We ran HSE06 on the gadolinium rubidium thallium sulfide Gd3RbTl2S6 (C2/m) and found that its mean atomic volume is 27.3 Å3/atom.
When intermetallic Pt3Au6ZnHg2 (Cmm2) (under biaxial strain of +2% in the (100) plane) is calculated with r²SCAN, the cell parameter a is 3.976 Å, the unit-cell edge length b is 12.64 Å, the c-axis length is 8.298 Å, the ρ is 17.79 g/cm³, the average nearest-neighbour interatomic distance is 2.771 Å and the shortest Hg–neighbor distance in the first coordination shell is 2.831 Å.
We ran PET-OMat-S (machine-learned potential) on Ge1 Ru3 Si2 Ti3 (P-62m) and found that its elastic constant C44 is 92.77 GPa, its isotropic Poisson ratio (VRH) is 0.329, its vL (polycrystal) is 6.293 km s⁻¹, its transverse sound velocity vt of the polycrystalline aggregate is 3.176 km s⁻¹ and its θD^el is 432.2 K.
We ran r²SCAN on As3 Ga5 P2 (C2) (remark: without LO-TO splitting) and found that its maximum zone-center phonon frequency (no LO-TO splitting) is 367 cm^-1.
We ran HSE06 on the calcium zinc oxide CaZnO2 (P4/mmm) (remark: doubtful) and found that its calculated lowest direct band-gap energy E_dir is 1.412 eV.
We ran HSE06 on Al1 As2 In3 P2 (P3m1) (uniaxial [1-100] strain of -3%) and found that its avg. transverse strain εT is 0.802 %.
When Au1 Ge1 Sb1 (P2_13) is calculated with LDA, the calculated E_gap is 0.00 eV.
Measurements on GaSe (R3m) find a band gap of 2.0 eV. We ran r2SCANh on γ-gallium monoselenide (R3m) and found that its calculated E_gap is 1.94 eV.